formula; space group; system; expt.; theory; computed band gap [eV]
rhombohedral ordered Sc0.5Al0.5N; R-3m; -; -; HSE06; 1.94
tetragonal SrCaTi2O6; I-42m; (1 0 0) facet, 5.4 Å thick layer; -; PBEsol; 3.29
HfTiO4; Pmn21; (100) surface, 5.8 Å film; HfTiO4 (orthorhombic, Pbcn): optical gap 3.42 eV (film, annealed, indirect allowed transition, XPS Hf:Ti 0.38:0.62, optical absorption); PBE; 4.15
rhombohedral GaP; R-3m; -; GaP (F-43m): band gap 2.25 eV (p-type); PBE; 0.81
H2P2ZrO6; P-3m1; sheet, 1 layer; -; r2SCAN; 4.90
hexagonal PdAu; P-6m2; -; -; optB88-vdW; 0.00
SC16 GaAs; -; (1 1 0) facet, 12.2 Å thick layer; GaAs (phase not stated): band gap 1.5 eV (single crystal, (110) face, n-type, tunneling gap at clean surface region, scanning tunneling spectroscopy); LDA; 0.19
rhombohedral Bi2Te3; R-3m; -; band gap 0.13 eV (rhombohedral tetradymite, earlier experiments); PBE+D3; 0.25
trigonal Al2GaAs3; P3m1; (11-20) facet, 6.0 Å thick layer; -; PBE0@PBE; 1.51
orthorhombic SrMgF4; Cmc21; (0 1 0) facet, 7.4 Å thick layer; -; PBE; 6.30
SnGe3; C2/m; (001) surface, 21.5 Å film, hydrogen-capped; -; PBE; 0.00
InI; -; (001) film, about 12 Å thick, with K for the outermost In; -; HSEsol; 2.58
alpha-MoGe2; -; (0 1 0) facet, 3.5 Å thick layer; bulk MoGe2 (phase not stated): band gap 0 eV (metallic, no gap); PBEsol; 0.00
monoclinic Cs3K9In2As6; Pm; -; -; HSE06@PBE; 0.79
AlB2-type ZrB2; P6/mmm; (11-20) surface, 4.7 Å film; -; r2SCAN; 0.00
tetragonal ordered Ba0.5Sr0.5Si2; I-4m2; (1 0 0) facet, 6.7 Å thick layer; -; vdW-DF-cx; 0.00